DFT results

LDA predicts that HfSSe (R3m) (remark: doubtful: the gap is so narrow that the bands may be crossed or inverted) has a calculated smallest direct gap of 0.970 eV.
GGA-PBEsol predicts that Cs2Sn2Cl3I3 (P-4m2, no. 115) has a conduction-band effective mass of 0.23 m_0.
RPBE gives CuAu-ordered Ga2PAs (P-4m2) an average volume per atom of 23.4 Å³/atom.
MACE-MPA-0 (machine-learned potential) predicts that Sc2AlGa3N6 (Pm) has a frequency of the lowest Γ-point optical mode (negative values denote imaginary frequencies) of 63.76 1/cm.
rVV10 gives GeBiSb3Se7 (P3m1, no. 156) an average volume per atom of 27.8 Å³/atom.
r²SCAN predicts that Al2TeS (Fmmm, no. 69) (at a pressure of 3 GPa) has an average volume per atom of 23.3 Å³/atom.
LDA gives B2Al3As3Sb2 (R3m, no. 160) (remark: doubtful: it includes the strain energy of another functional's geometry) a heat of formation of 0.03 eV atom⁻¹.
PBE+D3(BJ) gives Ru2Br3I3 (Amm2) (+1.2% biaxial strain in the (100) plane) a longest Ru bond length in the first coordination shell of 2.984 angstrom and an εzz (z normal to the (100) plane) of -0.276 %.
WC gives TiZrO4 (P-4m2) (at 3 GPa) an average volume per atom of 10.3 Å³/atom.
PBE0 gives Ge9Si (R3m, no. 160) (remark: doubtful: the k-mesh, or the interpolation on it, may be too coarse) a calculated smallest direct gap of 1.365 eV.
GW (G0W0 from PBE) gives wurtzite InP (P63mc) a calculated smallest direct gap of 1.338 eV. When InP (P63mc) is measured, the band gap is 1.42 eV (nanostructure, 300 K, photoluminescence).
PBE+SOC predicts that Na2TaNbO6 (R-3) has a calculated smallest direct gap of 2.182 eV.
PET-OMAD-S (machine-learned potential) gives TiMoN2 (R-3m, no. 166) a frequency of the lowest Γ-point optical mode (negative values denote imaginary frequencies) of -73.75 1/cm.
GGA-PBE gives RuZrMo4N6 (P3m1, no. 156) (under uniaxial strain of +1% in the [1-100] direction) a calculated energy gap of 0.00 eV.
r²SCAN gives SrCuMnF6 (P-31c, no. 163) a maximum atom-resolved spin moment of 4.520 Bohr magnetons.
PET-MAD-S 1.6 (machine-learned potential) gives ZrTiN2 (P-6m2, no. 187) (biaxially strained by +1.5% in the (0001) plane) (remark: without LO-TO splitting) a highest Γ-point phonon frequency of 663 1/cm.
GGA-PBE gives MgCd3Se4 (Amm2, no. 38) a calculated smallest direct gap of 0.885 eV.
PET-MAD-S 1.6 (machine-learned potential) gives In2AlAs2Sb (I-4m2) (remark: without LO-TO splitting) a highest Γ-point phonon frequency of 338 1/cm.
LDA gives β-brass (CuZn) a B0 of 153 GPa. When CuZn (Pm-3m) is measured, the bulk modulus is 116.2 GPa (298 K, adiabatic).
GGA-PBEsol predicts that TaNbCo6 (P-6m2) (+2.4% biaxial strain in the (0001) plane, other dimensions held) has a N(E) within ~0.2 eV of EF of 1.027 states/eV per atom, an E(ε) − E(0) of 24.54 meV per atom and an average in-plane normal stress (+ tensile, − compressive) of 13.52 GPa.
GGA-PBE predicts that Ta2S5 (Pmmn, no. 59) has an average volume per atom of 31.5 Å³/atom.
GGA-PBE gives EuSnN2 (P3m1, no. 156) (biaxially strained by +0.8% in the (0001) plane) a magnetic moment per atom of 1.65 μB/atom.
PET-OMat-S (machine-learned potential) predicts that Fe2PtNi (Pmmm, no. 47) has a GH of 84.35 GPa, a Hill Young's modulus EH of 218.4 GPa, a Poisson's ratio (Hill) of 0.295, a longitudinal sound velocity vl (polycrystalline) of 4.917 km s⁻¹, a transverse sound velocity vt of the polycrystalline aggregate of 2.654 km s⁻¹ and a Debye temperature from elastic constants of 378.3 K.
GGA-PBE gives cubic perovskite strontium zirconate (at a pressure of 3 GPa) a calculated smallest direct gap of 3.664 eV.